Within rev-vdW-DF2, MoSeTe (Pm, no. 6) is found to have a D(E) averaged from about 0.4 eV below to about 0.4 eV above E<sub>F</sub> of 0.356 states/eV per atom.
tetratantalum hafnium pentacarbide (HfTa<sub>4</sub>C<sub>5</sub>) (C2/m, no. 12) was studied in PET-OMAD-S (machine-learned potential), where its mean atomic volume equals 11.2 Å³/atom.
The (001) surface of rock-salt PbS (Fm-3m) (17.5 Å film) was studied in LDA, where its surface energy per unit area equals 0.31 J m⁻².
Within PBEsol, a neutral missing La atom (site 2 of 2) in Al<sub>11</sub>La<sub>3</sub> (C2/m, no. 12) (28-atom supercell) is found to have a D(E) averaged from about 0.4 eV below to about 0.4 eV above E<sub>F</sub> of 0.369 states/eV per atom.
Within PBE+D3(BJ), an I substitutional on Se (site 1 of 3) in aluminium selenide (Al<sub>2</sub>Se<sub>3</sub>) (Cc, no. 9) (1 of 18 replaced) (remark: doubtful: it includes the strain energy of another functional's geometry) is found to have an energy of substitution of 1.56 eV.
A Sb substitutional on Se (site 2 of 4) in Cd<sub>3</sub>Hg<sub>3</sub>S<sub>2</sub>Se<sub>4</sub> (P3m1, no. 156) (with 25% antimony) was studied in PBEsol (remark: doubtful), where its total spin moment m<sub>s</sub> of the cell equals 0.111 μ_B and its highest spin magnetic moment among all atomic sites equals 0.035 μ_B.
Within HSE06@PBE, a neutral P-on-As antisite (site 1 of 2) in As<sub>2</sub>Ga<sub>2</sub>In<sub>3</sub>P<sub>3</sub> (Cm, no. 8) (30-atom supercell) is found to have a calculated largest eigenvalue gap in the neighborhood of the Fermi level of 0.847 eV and a calculated highest occupied to lowest unoccupied eigenvalue gap of 0.847 eV.
A 2D sheet of Bi<sub>2</sub>Sb<sub>4</sub>Se<sub>6</sub>Te<sub>3</sub> (C2/m, no. 12) (thickness of 2 layers) was studied in PBE+D3(BJ), where its E<sub>vac</sub> − E<sub>CBM</sub> equals 4.69 eV.
Within rev-vdW-DF2, elemental silver (Ag) is found to have a Fermi velocity averaged over the Fermi surface of 14.23 10⁵ m/s.
Within HSE06@PBE, a 2D sheet of Ge<sub>6</sub>S<sub>3</sub>Se<sub>5</sub>Sn<sub>2</sub> (Pm, no. 6) (thickness of 2 layers) is found to have a calculated electronic band gap of 1.40 eV.
Within PBEsol, the (111) face of gold (Au) (d<sub>slab</sub> = 4.7 Å) is found to have a WF of 5.44 eV. In experiments on it, the work function is 5.31 eV ((111) face).
The (010) surface of CoPtNi (Imm2) (3.6 Å film) was studied in EAM (force field), where its surface energy per unit area equals 2.55 J m⁻².